First-principles data

Compound; Space group; Functional; Remark; Result; experiment
PtCoFe₆; R3̄m, #166; EAM (force field); -; "Voigt–Reuss–Hill shear modulus 86.14 GPa; E_VRH 227.7 GPa; elastic stiffness constant C11 359.4 GPa; elastic stiffness constant C12 154.1 GPa; elastic stiffness constant C13 125.5 GPa; elastic stiffness constant C33 384.7 GPa"; -
SrCa₂F₆; I4/mmm, #139; PET-MAD-S 1.6 (machine-learned potential); -; "Voigt–Reuss–Hill shear modulus 40.56 GPa; E_VRH 104.3 GPa; elastic stiffness constant C11 131.1 GPa; elastic stiffness constant C12 62.62 GPa; elastic stiffness constant C13 47.37 GPa; elastic stiffness constant C33 155.3 GPa"; -
Sc₆Lu₂CN; Fm3̄m, #225; PET-OMat-S (machine-learned potential); -; "Voigt–Reuss–Hill shear modulus 29.32 GPa; E_VRH 78.13 GPa; elastic stiffness constant C11 106.9 GPa; elastic stiffness constant C12 63.14 GPa; elastic stiffness constant C44 35.67 GPa"; -
ordered Cs₀.₅Rb₀.₅Cl; P3̄m1, #164; MACE-MPA-0 (machine-learned potential); -; "Voigt–Reuss–Hill shear modulus 3.01 GPa; E_VRH 8.34 GPa; elastic stiffness constant C11 13.91 GPa; elastic stiffness constant C12 11.58 GPa; elastic stiffness constant C13 7.39 GPa; elastic stiffness constant C33 30.39 GPa"; -
In₂GaP₃; P3m1, #156; PET-OMAD-S (machine-learned potential); -; "Voigt–Reuss–Hill shear modulus 33.59 GPa; E_VRH 86.60 GPa; elastic stiffness constant C11 118.0 GPa; elastic stiffness constant C12 45.01 GPa; elastic stiffness constant C13 38.96 GPa; elastic stiffness constant C33 133.9 GPa"; -
AgAlSSe; Cc; PET-OMat-S (machine-learned potential); -; "Voigt–Reuss–Hill shear modulus 18.37 GPa; E_VRH 49.75 GPa; ν_VRH 0.354; v_L (polycrystal) 4.313 km/s; polycrystalline transverse sound velocity 2.050 km/s; θ_D from elastic constants 240.2 K"; -
InGa₂As₃; P6₃mc, #186; GGA-PBE; -; "Voigt–Reuss–Hill shear modulus 32.26 GPa; E_VRH 80.85 GPa; elastic stiffness constant C11 99.25 GPa; elastic stiffness constant C12 35.83 GPa; elastic stiffness constant C13 24.75 GPa; elastic stiffness constant C33 122.8 GPa"; -
Sc₄Sb₂O; I4/mmm, #139; MACE-MPA-0 (machine-learned potential); -; "Voigt–Reuss–Hill shear modulus 17.17 GPa; E_VRH 48.18 GPa; elastic stiffness constant C11 139.5 GPa; elastic stiffness constant C12 62.94 GPa; elastic stiffness constant C13 55.01 GPa; elastic stiffness constant C33 121.0 GPa"; -
BN; F-43m; PBE+D3; -; "Voigt–Reuss–Hill shear modulus 389.7 GPa; E_VRH 870.9 GPa; elastic stiffness constant C11 791.7 GPa; elastic stiffness constant C12 173.3 GPa; elastic stiffness constant C44 454.9 GPa"; shear modulus = 405 GPa (cubic, polycrystal, 298 K), Young's modulus = 850 GPa (cubic, polycrystal, bulk, 100 nm indent depth, nanoindentation), C11 = 820 GPa (cubic, 298 K), C12 = 190 GPa, C44 = 480 GPa
BP; P63/mmc; LDA; doubtful; "Voigt–Reuss–Hill shear modulus 51.30 GPa; E_VRH 125.5 GPa; elastic stiffness constant C11 430.9 GPa; elastic stiffness constant C12 125.1 GPa; elastic stiffness constant C13 0.05 GPa; elastic stiffness constant C33 27.21 GPa"; BP (F-43m): shear modulus = 157 GPa (polycrystal, derived from nanoindentation modulus and X-ray bulk modulus), Young's modulus = 324 GPa
ordered In₀.₅Ga₀.₅Sb; P3m1, #156; MACE-MPA-0 (machine-learned potential); -; "Voigt–Reuss–Hill shear modulus 21.67 GPa; E_VRH 55.93 GPa; elastic stiffness constant C11 74.40 GPa; elastic stiffness constant C12 34.68 GPa; elastic stiffness constant C13 24.04 GPa; elastic stiffness constant C33 86.06 GPa"; -
zincblende Si₀.₅Ge₀.₅; -; GGA-PBE; -; "Voigt–Reuss–Hill shear modulus 56.20 GPa; E_VRH 134.5 GPa; elastic stiffness constant C11 130.6 GPa; elastic stiffness constant C12 45.65 GPa; elastic stiffness constant C44 67.80 GPa"; -
Hf₂NbGeO₈; C2/m, #12; SevenNet-0 (machine-learned potential); -; "Voigt–Reuss–Hill shear modulus 88.00 GPa; E_VRH 229.5 GPa; ν_VRH 0.304; v_L (polycrystal) 6.146 km/s; polycrystalline transverse sound velocity 3.261 km/s; θ_D from elastic constants 489.7 K"; -
PbSn2C3; P3m1; PET-OMat-S (machine-learned potential); -; "Voigt–Reuss–Hill shear modulus 76.07 GPa; E_VRH 184.2 GPa; elastic stiffness constant C11 223.6 GPa; elastic stiffness constant C12 54.15 GPa; elastic stiffness constant C13 39.81 GPa; elastic stiffness constant C33 239.5 GPa"; -
wurtzite InN; P63mc; PET-MAD-S 1.6+D3(BJ) (machine-learned potential); -; "Voigt–Reuss–Hill shear modulus 54.16 GPa; E_VRH 144.2 GPa; elastic stiffness constant C11 223.6 GPa; elastic stiffness constant C12 115.7 GPa; elastic stiffness constant C13 95.15 GPa; elastic stiffness constant C33 226.4 GPa"; "C12 = 104 GPa (wurtzite, 300 K); InN (P63mc): C11 = 225 GPa (film, grazing-incidence inelastic x-ray scattering), C13 = 108 GPa (film, grazing-incidence inelastic x-ray scattering), C33 = 265 GPa (film, grazing-incidence inelastic x-ray scattering)"
Pd₂AgBi; Fm3̄m, #225; PET-OMAD-S (machine-learned potential); -; "Voigt–Reuss–Hill shear modulus 22.56 GPa; E_VRH 63.81 GPa; elastic stiffness constant C11 132.0 GPa; elastic stiffness constant C12 120.1 GPa; elastic stiffness constant C44 50.12 GPa; ν_VRH 0.414"; -